DFT results

compound, symmetry, system, theory, average volume per atom [Å³/atom], measured
trigonal Mg2SiO4 (dimagnesium silicate), "P-3m1, trigonal", +2% [0001] uniaxial strain, DFT-r2SCAN, 10.5, "unstrained Mg2SiO4 (Pnma): volume = 10.31 Å³/atom (77 K, diffraction)"
trigonal AlBNP, "P3m1, trigonal", -, DFT (LDA), 12.9, -
tetragonal calcium titanium oxide perovskite, -, -3% [110] uniaxial strain, PET-OMAD-S (machine-learned potential), 10.8, "unstrained CaTiO3 (I4/mcm): volume = 11.76 Å³/atom (298 K, diffraction)"
monoclinic HfNb2C3, "C2/m, monoclinic", -, PET-OMAD-S (machine-learned potential), 11.4, -
trigonal ordered Ga0.5Al0.5N, "P3m1, trigonal", -, DFT-PBEsol, 10.9, -
cubic NiCo2Te4, "Fd-3m, cubic", -, DFT-r2SCAN, 20.9, -
trigonal Sn2Si4C3Ge3, "P3m1, trigonal", +1.6% [1-100] uniaxial strain, rev-vdW-DF2, 17.7, -
trigonal MnSnNAs, "P3m1, trigonal", -, DFT-PBEsol, 17.8, -
orthorhombic TiMo, "Cmmm, orthorhombic", -, SevenNet-l3i5 (machine-learned potential), 16.1, -
orthorhombic Pb4Sn2Bi2O13, "Imm2, orthorhombic", -, DFT-PBEsol, 15.1, -
TiMoN2, P-3m1, at 15 GPa, LAK, 9.7, -
tetragonal ZrSnSe4, "I-4, tetragonal", -, DFT-PBEsol, 30.1, -